CsRbPt3S4 (space group Fmm2, no. 42); DFT (r2SCAN); mean atomic volume 26.5 Å³/atom
WGe2 (space group P6222, no. 180); DFT (r2SCAN); formation energy from the elements 0.22 eV per atom
In4GeTe7 (space group P-3m1); r²SCAN+rVV10; formation energy from the elements -0.31 eV per atom
HfNF (space group P-1, no. 2), +2% biaxial strain in the (001) plane; DFT-PBE; mean atomic volume 14.1 Å³/atom
Ce3Ga (space group Pm-3m, no. 221), at 0.5 GPa; MACE-MPA-0 (machine-learned potential) (remark: without LO-TO splitting); highest phonon wavenumber at q = 0 (without LO–TO splitting) 107 1/cm
PbSnP2 (space group R3m, no. 160); PBE+D3(BJ); wavenumber of the lowest-lying optical phonon at the Brillouin zone centre (negative if imaginary) 35.13 1/cm
SnHfS4 (space group Cmmm, no. 65); DFT (LDA); electronic density of states near the Fermi level (within about 0.2 eV) 0.103 states/eV per atom
Pd2Ni2GeSi (space group P-6m2); PET-OMat-S (machine-learned potential) (remark: without LO-TO splitting); highest phonon wavenumber at q = 0 (without LO–TO splitting) 308 1/cm
Li2BiVO6 (space group P4/m, no. 83); LAK (remark: doubtful); electronic density of states near the Fermi level (within about 0.2 eV) 0.059 states/eV per atom
CdZnTe2 (space group Cm), -1.5% biaxial strain in the (001) plane; HSE06@PBE; calculated energy gap 1.64 eV
GeZn2O3 (space group Cm, no. 8); RPBE; average electron effective mass 0.43 m_0
GaAlO3 (space group R3c, no. 161); PBE0@PBE; calculated energy gap 6.44 eV [observed: GaAlO3 (alloy, R-3c): band gap = 6.45 eV (film, XPS energy-loss onset)]
LaLu2TiO6 (space group P3m1, no. 156); DFT-PBE; magnetic moment 0.10 μB per atom
ordered Mg0.6Cd0.4O (space group Immm, no. 71); DFT-PBE; calculated energy gap 1.45 eV
ScRuFe2O6 (space group R3, no. 146); PET-OMat-S (machine-learned potential); bulk modulus K 187 GPa
ScGe2SbTe5 (space group P3m1); rVV10; lattice parameter a 4.291 Å; lattice parameter c 17.31 Å; D_calc 5.715 g/cm3; mean nearest-neighbour distance 2.969 Å
ordered Ge0.25Si0.75 (space group Pmn21, no. 31), +3% biaxial strain in the (010) plane, other dimensions held; HSE06@PBE; calculated smallest direct gap 1.070 eV
ordered NbAs0.5P0.5 (space group Cm, no. 8); DFT (r2SCAN); electronic density of states near the Fermi level (within about 0.4 eV) 0.253 states/eV per atom
alpha-Sn (space group Fd-3m, no. 227), at 3 GPa; DFT (LDA) (remark: without LO-TO splitting); highest phonon wavenumber at q = 0 (without LO–TO splitting) 203 1/cm [observed: Sn (diamond cubic (alpha-Sn), Fd-3m): highest zone-centre phonon = 198 cm⁻¹ (film, 300 K, Raman spectroscopy)]
GeSi2N4 (space group Pm, no. 6), +3% uniaxial strain along [010], other dimensions held; HSE06@PBE; calculated smallest direct gap 4.988 eV
RhNi2Ag (space group P3m1); PET-OMat-S (machine-learned potential); bulk modulus K 164 GPa
K2NiZrO4 (space group F-43m); DFT-PBE; electronic density of states near the Fermi level (within about 0.2 eV) 0.716 states/eV per atom; spin polarization near the Fermi level -94.48 %; largest local magnetic moment (spin contribution) 1.582 Bohr magnetons
CoAuAs2S2 (space group P21), -3% biaxial strain in the (010) plane; optB88-vdW; calculated energy gap 0.00 eV
NiAs-type RhTe, on the lattice of RhBi; DFT-PBE; electronic density of states near the Fermi level (within about 0.2 eV) 0.683 states/eV per atom; average vF 5.109 10⁵ m/s